First-principles data

PBEsol run on MoGaAs (I4mm), ε_biax = +1.6% in the (110) plane finished: V/N = 15.3 A^3/atom
PBE run on Ta2HfNbV2C4 (Pm) finished: V/N = 12.3 A^3/atom
PBEsol run on GaAl7As8 (P-4m2), ε_biax = +2% in the (001) plane finished: V/N = 23.3 A^3/atom
PBEsol run on AgHgAsS3 (Cc), ε_biax = -4.5% in the (001) plane finished: V/N = 20.7 A^3/atom [lab value: unstrained AgHgAsS3 (Cc): volume 21.86 Å³/atom (diffraction)]
SevenNet-l3i5 (machine-learned potential) run on La2YAlO6 (Pm) finished: V/N = 17.2 A^3/atom
PBEsol run on TaNbTe8 (P422) finished: V/N = 28.7 A^3/atom
LDA run on Pb3S2Se (P2/m) finished: V/N = 25.4 A^3/atom
PBEsol run on Nb3MoO8 (C222), +1.5% [001] uniaxial strain finished: V/N = 11.5 A^3/atom
PBEsol run on Ti2HfCN2 (Immm) finished: V/N = 10.3 A^3/atom
r2SCAN run on hexagonal Mg2Ni, 5 GPa finished: V/N = 15.7 A^3/atom [lab value: Mg2Ni (P6222) at ambient pressure: volume 17.25 Å³/atom (diffraction)]
MACE-MPA-0 (machine-learned potential) run on La2BiAlO6 (P4/mmm) finished: V/N = 14.0 A^3/atom
PBEsol run on CaCo2Zn9 (P6/mmm), -2.4% biaxial strain in the (0001) plane finished: V/N = 14.5 A^3/atom
GFN1-xTB (tight binding) run on Ga3AlP4 (P3m1) finished: V/N = 22.2 A^3/atom
PBE+D3(BJ) run on NbWMo2Se8 (Pmm2), ε_biax = -1.5% in the (010) plane finished: V/N = 19.5 A^3/atom
LDA run on Ba2LaFe3O9 (P-3m1) finished: V/N = 11.2 A^3/atom
PET-MAD-S 1.6 (machine-learned potential) run on SnGe2N4 (Imma), ε_biax = -0.75% in the (001) plane finished: V/N = 10.9 A^3/atom
r2SCAN run on CdZnSSe (Pmm2) finished: V/N = 23.9 A^3/atom
MACE-MPA-0 (machine-learned potential) run on La2O3 (P6/mmm), +1% biaxial strain in the (0001) plane finished: V/N = 23.3 A^3/atom [lab value: unstrained La2O3 (Ia-3): volume 18.62 Å³/atom (diffraction)]
r2SCAN run on karrooite (MgTi2O5) finished: V/N = 11.4 A^3/atom [lab value: volume 11.37 Å³/atom (diffraction)]
RPBE run on β-Si3N4 (P63/m), ε_biax = -1.6% in the (10-10) plane finished: V/N = 10.6 A^3/atom [lab value: unstrained Si3N4 (P63/m): volume 10.42 Å³/atom (diffraction)]
GFN1-xTB (tight binding) run on Ge3SiC (R3m), -1% uniaxial strain along [0001] finished: V/N = 19.3 A^3/atom
optB88-vdW run on HfCuAl (F-43m) finished: V/N = 17.9 A^3/atom
vdW-DF-cx run on NaNbSe2 (P63/mmc) finished: V/N = 20.5 A^3/atom [lab value: volume 20.10 Å³/atom (diffraction)]
PBE+D3(BJ) run on MoSSe (P63mc), ε_biax = +1.5% in the (0001) plane finished: V/N = 18.9 A^3/atom